Computed values

When Sr2Rh3Al in R-3m (on the lattice of Ca2Rh3Al) is calculated with DFT (PBEsol), the resistivity ρ at 300 K is 19.3 μΩ·cm. When MoAgNi2 in I-4m2 is calculated with DFT (PBEsol), the resistivity ρ at 300 K is 29.0 μΩ·cm. We ran DFT (PBEsol) on orthorhombic osmium diboride (under biaxial strain of +2% in the (001) plane) and found that its resistivity ρ at 300 K is 34.2 μΩ·cm. In experiments on unstrained OsB2 (orthorhombic, Pmmn), the resistivity is 36 μΩ cm (ceramic, 300 K, four-probe ac resistivity). We ran DFT (PBEsol) on Pt2Si in I4/mmm (+2% uniaxial strain along [001], other dimensions held) and found that its resistivity ρ at 300 K is 4.4 μΩ·cm. Measurements on Pt2Si (I4/mmm) find a resistivity of 35.2 μΩ cm (film, 295 K, four-point probe). We ran DFT (PBEsol) on CuAu2Zn in I-4m2 and found that its resistivity ρ at 300 K is 6.3 μΩ·cm. We ran DFT (PBEsol) on Sr2AgAl in Fm-3m (with the lattice vectors of Sr2AgZn) and found that its resistivity ρ at 300 K is 35.6 μΩ·cm. When PtNiAl2 in P4/mmm is calculated with r2SCAN meta-GGA, the resistivity ρ at 300 K is 12.1 μΩ·cm. When Nb2C (diniobium carbide) in P-3m1 is calculated with DFT (PBEsol), the resistivity ρ at 300 K is 35.3 μΩ·cm. In experiments on Nb2C (hcp, P63/mmc), the resistivity is 65 μΩ cm (298 K). When Pt2PdGa in P4/mmm is calculated with DFT (PBEsol), the resistivity ρ at 300 K is 5.1 μΩ·cm. We ran r2SCAN meta-GGA on Li3O in P-31m (remark: doubtful) and found that its resistivity ρ at 300 K is 40.9 μΩ·cm. When Sc2TiN3 in P-3m1 is calculated with DFT (PBEsol), the resistivity ρ at 300 K is 20.0 μΩ·cm. When Hf4RhCd in P4/mmm (on the lattice of Hf4RhIn) is calculated with DFT (PBEsol), the resistivity ρ at 300 K is 35.9 μΩ·cm. We ran DFT (PBEsol) on W4Rh in R-3m (with the lattice vectors of Nb4Rh) (remark: doubtful) and found that its resistivity ρ at 300 K is 88.6 μΩ·cm. When Mo4AlGeC2 in P-6m2 is calculated with r2SCAN meta-GGA, the resistivity ρ at 300 K is 41.6 μΩ·cm. When SrAuSi in I-4m2 is calculated with DFT (PBEsol), the resistivity ρ at 300 K is 78.8 μΩ·cm. We ran r2SCAN meta-GGA on BaSrGa4 in P6/mmm and found that its resistivity ρ at 300 K is 48.7 μΩ·cm. We ran r2SCAN meta-GGA on Ta4V2C3 in P3m1 and found that its resistivity ρ at 300 K is 24.8 μΩ·cm. When Ni2CuIn4 in I4/mmm is calculated with r2SCAN meta-GGA, the resistivity ρ at 300 K is 11.3 μΩ·cm. When TiAl2Si in Cmcm (on the lattice of ZrAl2Si) is calculated with r2SCAN meta-GGA, the resistivity ρ at 300 K is 42.9 μΩ·cm. We ran DFT (PBEsol) on ScGeSb in P4/nmm and found that its resistivity ρ at 300 K is 29.4 μΩ·cm. When BaCu2Si in Pmmn is calculated with r2SCAN meta-GGA, the resistivity ρ at 300 K is 28.9 μΩ·cm. We ran DFT (PBEsol) on NbGa in Cmmm and found that its resistivity ρ at 300 K is 15.2 μΩ·cm. When NbMo3 in Fm-3m is calculated with r2SCAN meta-GGA, the resistivity ρ at 300 K is 5.8 μΩ·cm. When Ti6ZnTe2 in P-62m is calculated with DFT (PBEsol) (remark: doubtful), the resistivity ρ at 300 K is 149.9 μΩ·cm.